Computed values

compound	symmetry	functional	bulk modulus [GPa]	expt.
Ba4Pd	I4/mmm	r2SCAN+rVV10	12	-
CoBO3	Ama2	r2SCAN meta-GGA	155	-
V2Si2O7	P-31m	r2SCAN+U	166	-
cuprous oxide	Pn-3m	r2SCAN+rVV10	132	bulk modulus = 110 GPa (cuprite, 300 K, adiabatic)
AuGa2	Fm-3m	r2SCAN meta-GGA	87	-
Nb3ZnN	Cmcm	r2SCAN meta-GGA	213	-
cubic LaMn7O12	-	r2SCAN meta-GGA	208	LaMn7O12 (C2/m): bulk modulus = 164.2 GPa (powder, 295 K, synchrotron XRD in a diamond-anvil cell with helium)
potassium pentavanadate	P31m	r2SCAN meta-GGA	44	-